DFT results

W<sub>3</sub>Se<sub>4</sub> (#176); HSE; atomic volume: 20.1 Å^3/atom
CaZnAsH (R-3m); GGA-PBEsol; atomic volume: 17.4 Å^3/atom
Mg2Ni10As3P (C2), +3% biaxial strain in the (010) plane; HSE; atomic volume: 13.2 Å^3/atom
BeMnTe2 (I-42d); GGA-PBEsol (remark: not the ground state); atomic volume: 25.9 Å^3/atom
BaSrAu<sub>3</sub>Ge<sub>4</sub>As (#25); HSE; atomic volume: 22.4 Å^3/atom
wolframite-type NiMoO4 (P2/c), +1.6% uniaxial strain along [010]; SevenNet-0 (machine-learned potential); atomic volume: 11.2 Å^3/atom
V2CrCo9 (P4/mmm); HSE12; atomic volume: 10.2 Å^3/atom
Na<sub>2</sub>NiO<sub>2</sub> (#71), -0.5% biaxial strain in the (100) plane; MACE-MPA-0 (machine-learned potential); atomic volume: 13.3 Å^3/atom [observed: unstrained Na2NiO2 (Cmc21): volume = 11.84 Å³/atom (diffraction)]
Sr<sub>2</sub>RuPdZn (#44); r²SCAN; atomic volume: 23.2 Å^3/atom
Ge<sub>3</sub>Si<sub>6</sub>C (#160), -1% biaxial strain in the (0001) plane; GGA-PBEsol; atomic volume: 18.5 Å^3/atom
Ta<sub>2</sub>W<sub>3</sub>Mo<sub>2</sub> (#166), +1% biaxial strain in the (0001) plane; HSE; atomic volume: 16.3 Å^3/atom
Zr2CrAg (P4/mmm), -2% biaxial strain in the (001) plane; SevenNet-l3i5 (machine-learned potential); atomic volume: 18.3 Å^3/atom